Calculated properties

crystal & space group & system & functional & remark & result & expt. \\
\hline
nickel boride (Ni$_{7}$B$_{3}$) & P6$_{3}$mc & neutral C interstitial defect, 40-atom cell & HSE06 & - & density of electronic states g(E) within roughly 0.4 eV on either side of the Fermi level 0.325 states/eV per atom & - \\
chalcopyrite cadmium tin arsenide & I$\bar{4}$2d & - & HSE06 & - & computed max. energy gap near E$_{F}$ 0.210 eV; computed ε(lowest unoccupied) − ε(highest occupied) 0.210 eV & band gap = 0.26 eV \\
B1 lead selenide & - & Ni substitutional on Pb, 1 in 16 & r2SCAN+rVV10 & - & total spin moment m$_{s}$ of the cell 2 μ_B; maximum local spin moment 1.411 μ_B & - \\
In$_{6}$BiSb$_{2}$Se$_{3}$ & C2/m & - & PBEsol & - & transverse acoustic velocity v$_{T}$ in polycrystalline form 1.910 km s⁻¹; Debye temperature Θ$_{D}$ from the average sound velocity 213.6 K & - \\
nickel platinum sulfide (NiPt$_{3}$S$_{4}$) & Fmmm & - & PBEsol & - & ΔE$_{f}$ -0.43 eV per atom & - \\
Cu2AlS3 & Cm & - & r2SCAN & - & computed energy gap 0.00 eV & - \\
intermetallic CoAg$_{3}$Cu$_{2}$ & P3m1 & - & PET-OMat-S (machine-learned potential) & - & min. optical phonon freq. at Γ (imag. as negative) 40.45 cm^-1 & - \\
manganese iron silicide (MnFeSi) & P$\bar{6}$2m & (10$\bar{1}$0) facet, 21.8 Å film & r2SCAN & - & work function Φ 4.41 eV & - \\
Zn$_{5}$S$_{2}$SeTe$_{2}$ & Cm & - & r2SCAN+rVV10 & - & CBM effective mass 0.14 m_0 & - \\
(0001) intermetallic Au$_{2}$In$_{3}$ surface & P6$_{3}$/mmc & 13.2 Å film & r2SCAN & - & surface formation energy 0.67 J/m^2 & - \\
intermetallic AgCuIn$_{4}$ & Cccm & Pd substitutional on Cu, 1 in 6 & r2SCAN & doubtful & density of electronic states g(E) within roughly 0.4 eV on either side of the Fermi level 0.343 states/eV per atom & - \\
Ba$_{2}$Pt$_{6}$SiAs & R$\bar{3}$m & - & HSE06 & - & computed energy gap 0.00 eV & - \\
α-silver gallium oxide & R$\bar{3}$m & - & evGW@r2SCAN & - & computed max. energy gap near E$_{F}$ 2.451 eV; computed ε(lowest unoccupied) − ε(highest occupied) 2.451 eV & optical gap = 2.4 eV (powder, optical onset) \\
intermetallic Sr$_{2}$Cu$_{4}$Ga$_{3}$Sn & P$\bar{4}$m2 & - & PET-OMAD-S (machine-learned potential) & - & ΔE$_{f}$ -0.31 eV per atom & - \\
KPrO2 & R-3m & - & PBEsol+SOC & - & total magnetic moment per atom 0.49 μB per atom & - \\
La2RhPdGe4 & Amm2 & (110) surface, 4.6 Å film & optB88-vdW & doubtful: it includes the strain energy of another functional's geometry & surface formation energy 1.22 J/m^2 & - \\
Hf3ZrRh2 & P4/mmm & neutral Zr-on-Hf antisite (13-fold site), 24-atom cell, from the pure elements & vdW-DF3-opt1 & doubtful: it includes the strain energy of another functional's geometry & formation enthalpy 0.03 eV & - \\
Cd3ZnS4 & P3m1 & neutral Cd vacancy (site 1 of 6), 48-atom cell, from the pure elements & WC & doubtful: it includes the strain energy of another functional's geometry & formation enthalpy 4.17 eV & - \\
magnesium zinc oxide (Mg$_{2}$ZnO$_{3}$) & Ama2 & neutral missing O atom (site 1 of 3), 24-atom cell & HSE06 & - & computed max. energy gap near E$_{F}$ 3.255 eV; computed ε(lowest unoccupied) − ε(highest occupied) 3.255 eV & - \\
CaMnCl4 & - & sheet & r2SCAN+rVV10 & - & maximum local spin moment 4.587 μ_B & - \\
HfTi2N & Cmmm & - & PBEsol & - & bulk modulus B 157 GPa & - \\
Rb$_{2}$LiAsO$_{4}$ & P2$_{1}$ & Cs substitutional on Rb (7-fold site), 1 in 8 & HSE06 & - & energy of substitution 0.08 eV & - \\
Ge4SSeTe2 & R3m & neutral Se vacancy, supercell size: 32 atoms, reference: pure elements & SevenNet-l3i5 (machine-learned potential) & - & formation enthalpy 1.14 eV & - \\
Pt2CuZn & I4/mmm & neutral Pt-on-Cu antisite, 32-atom cell, from the pure elements & HSE06 & doubtful: it includes the strain energy of another functional's geometry & formation enthalpy 0.62 eV & - \\